{"formula": "rhombohedral Fe₃InO₆", "sg": "R3, #146", "xc": "PBEsol", "remark": "doubtful: it includes the strain energy of another functional's geometry", "enthalpy of formation [eV/atom]": -1.31}
{"formula": "tetragonal TaVSe₅", "sg": "I4mm, #107", "case": "at 2 GPa", "xc": "PBEsol", "volumetric strain [%]": -4.357}
{"formula": "orthorhombic Zr₁₁VO₂₄", "sg": "Pmm2, #25", "case": "+3% biaxial strain in the (001) plane, other dimensions held", "xc": "PBE", "maximum local spin moment [μB]": 0.729, "ΔE vs. the undeformed cell [meV per atom]": 31.93, "average of the two in-plane principal stresses (tension taken as positive) [GPa]": 13.93}
{"formula": "tetragonal ZrO₂", "sg": "P4₂/nmc, #137", "xc": "PET-OMAD-S (machine-learned potential)", "remark": "without LO-TO splitting", "highest-frequency Γ mode without LO–TO splitting [cm^-1]": 632, "expt.": "highest zone-centre phonon 648 cm⁻¹ (tetragonal, powder, Raman spectroscopy)"}
{"formula": "TaTiN2", "sg": "Imm2", "xc": "PET-OMat-S (machine-learned potential)", "atomic volume [Å³ per atom]": 10.4}
{"formula": "β-Si₃N₄", "xc": "PBEsol", "single-crystal elastic constant C33 [GPa]": 532.0, "single-crystal elastic constant C44 [GPa]": 96.68, "Poisson's ratio (Hill)": 0.291, "empirical Vickers hardness estimate [GPa]": 17.80, "polycrystalline longitudinal elastic wave velocity v_l [km s⁻¹]": 11.21, "transverse sound velocity v_t of the polycrystalline aggregate [km s⁻¹]": 6.089, "expt.": "C33 600 GPa (β, single crystal, single-crystal grains in sintered ceramic), C44 108 GPa (β, single crystal), Poisson's ratio 0.26 (ceramic, hot-pressed, 0% open porosity), microindentation hardness 17 GPa (β), longitudinal speed of sound 10600 m/s (β, ceramic, sintered, acicular grains in fine-grained matrix); Si3N4 (phase not stated): transverse speed of sound 6.25 km/s (approximate)"}
{"formula": "monoclinic AgInSb₂", "sg": "C2/m, #12", "xc": "AM05", "atomic volume [Å³ per atom]": 24.7}
{"formula": "hexagonal MgCu₄O₅", "sg": "P6₃mc, #186", "xc": "SevenNet-l3i5 (machine-learned potential)", "remark": "doubtful: it relaxed to a cell whose proportions differ from the given one's by over 8%", "lowest zone-center optical phonon frequency (negative if imaginary) [cm^-1]": 20.84}
{"formula": "tetragonal Al₂AsSb", "sg": "P-4m2, #115", "case": "+1% biaxial strain in the (001) plane", "xc": "HSE06", "computed lowest direct band-gap energy E_dir [eV]": 1.378}
{"formula": "monoclinic HfZr₃N₄", "sg": "C2/m, #12", "case": "+1.2% uniaxial strain along [100]", "xc": "PET-OMat-S (machine-learned potential)", "ΔE vs. the undeformed cell [meV per atom]": 1.605, "uniaxial stress σ (positive in tension) [GPa]": 3.530}
{"formula": "tetragonal Ba₂ZrTiO₆", "sg": "P4/mmm, #123", "case": "+1.2% biaxial strain in the (001) plane", "xc": "MACE-MPA-0 (machine-learned potential)", "ΔE vs. the undeformed cell [meV per atom]": 3.805, "average of the two in-plane principal stresses (tension taken as positive) [GPa]": 3.480}
{"formula": "SnWS3Se", "case": "sheet", "xc": "r2SCAN", "near-Fermi-level density of states (DOS, window half-width ≈ 0.2 eV) [states/eV per atom]": 0.211}